O32WZr15 (I-42m); r²SCAN, from the elastic constants; v_L (polycrystal) 6.65 km/s; shear-wave speed in the polycrystal 3.39 km/s; elastic Debye temperature 473 K
BaSn3 (P63/mmc); r²SCAN+rVV10, from the elastic constants; v_L (polycrystal) 2.98 km/s; shear-wave speed in the polycrystal 1.60 km/s; elastic Debye temperature 168 K
BiGaO4 (Cmmm); r²SCAN, from the elastic constants; v_L (polycrystal) 6.00 km/s; shear-wave speed in the polycrystal 3.20 km/s; elastic Debye temperature 451 K
CaHg2 (P6/mmm); r²SCAN+rVV10, from the elastic constants; v_L (polycrystal) 2.83 km/s; shear-wave speed in the polycrystal 1.50 km/s; elastic Debye temperature 167 K
Ba16LaMn7O32 (C2/m); r²SCAN+U, from the elastic constants; v_L (polycrystal) 5.14 km/s; shear-wave speed in the polycrystal 2.83 km/s; elastic Debye temperature 377 K
Zr32GeTe31 (Cm); r²SCAN, from the elastic constants; v_L (polycrystal) 4.64 km/s; shear-wave speed in the polycrystal 2.60 km/s; elastic Debye temperature 292 K
Cu2HgO4 (P-1); r²SCAN, from the elastic constants; v_L (polycrystal) 3.46 km/s; shear-wave speed in the polycrystal 1.71 km/s; elastic Debye temperature 210 K
C4Co4Na12NbO28P3 (P1); r²SCAN+U, from the elastic constants; v_L (polycrystal) 5.51 km/s; shear-wave speed in the polycrystal 2.67 km/s; elastic Debye temperature 387 K
O3Pb2 (P21/c); r²SCAN+rVV10, from the elastic constants; v_L (polycrystal) 3.71 km/s; shear-wave speed in the polycrystal 1.97 km/s; elastic Debye temperature 262 K
pyrite-type Se2Zn; r²SCAN+rVV10, from the elastic constants; v_L (polycrystal) 4.37 km/s; shear-wave speed in the polycrystal 2.35 km/s; elastic Debye temperature 282 K
CuInTe2 (I-42d); r²SCAN+rVV10, from the elastic constants; v_L (polycrystal) 3.66 km/s; shear-wave speed in the polycrystal 1.89 km/s; elastic Debye temperature 201 K; vs experiment: longitudinal speed of sound = 3.516 km/s (polycrystal, 295 K, ultrasonic pulse-echo), transverse speed of sound = 1.853 km/s (polycrystal, 295 K, ultrasonic pulse-echo), Debye temperature = 195 K (calorimetric, specific heat)
LiCr2B6 (P6/mmm); r²SCAN, from the elastic constants; v_L (polycrystal) 10.48 km/s; shear-wave speed in the polycrystal 6.96 km/s; elastic Debye temperature 1125 K
Al3TaTi4 (P4/mmm); r²SCAN, from the elastic constants; v_L (polycrystal) 5.88 km/s; shear-wave speed in the polycrystal 2.99 km/s; elastic Debye temperature 400 K
ordered ScSe0.75S0.25 (Cmmm); r²SCAN, from the elastic constants; v_L (polycrystal) 5.70 km/s; shear-wave speed in the polycrystal 3.15 km/s; elastic Debye temperature 377 K
okayamalite (B2Ca2O7Si); r²SCAN, from the elastic constants; v_L (polycrystal) 9.21 km/s; shear-wave speed in the polycrystal 5.33 km/s; elastic Debye temperature 813 K
Ca7FeNb8F48 (P-1); r²SCAN, from the elastic constants; v_L (polycrystal) 2.67 km/s; shear-wave speed in the polycrystal 1.96 km/s; elastic Debye temperature 226 K
P2Ti (Pnma); r²SCAN+rVV10, from the elastic constants; v_L (polycrystal) 7.95 km/s; shear-wave speed in the polycrystal 4.80 km/s; elastic Debye temperature 652 K
Sc2SiTe (R-3m); r²SCAN+rVV10, from the elastic constants; v_L (polycrystal) 5.49 km/s; shear-wave speed in the polycrystal 3.19 km/s; elastic Debye temperature 366 K
Ge2O6Ti (C2/c); r²SCAN+rVV10, from the elastic constants; v_L (polycrystal) 6.36 km/s; shear-wave speed in the polycrystal 3.60 km/s; elastic Debye temperature 509 K
Hf3OZr6 (Cmc21); r²SCAN, from the elastic constants; v_L (polycrystal) 4.72 km/s; shear-wave speed in the polycrystal 2.62 km/s; elastic Debye temperature 315 K
Ga5Ti2Zr (I4/mmm); r²SCAN+rVV10, from the elastic constants; v_L (polycrystal) 5.72 km/s; shear-wave speed in the polycrystal 3.40 km/s; elastic Debye temperature 443 K
C16ScTa8Ti7 (P-1); r²SCAN, from the elastic constants; v_L (polycrystal) 7.75 km/s; shear-wave speed in the polycrystal 4.76 km/s; elastic Debye temperature 708 K
Ruddlesden-Popper Ba2O4Zr; r²SCAN+rVV10, from the elastic constants; v_L (polycrystal) 5.76 km/s; shear-wave speed in the polycrystal 3.15 km/s; elastic Debye temperature 406 K
KPN2 (I-42d); r²SCAN+rVV10, from the elastic constants; v_L (polycrystal) 8.35 km/s; shear-wave speed in the polycrystal 4.23 km/s; elastic Debye temperature 597 K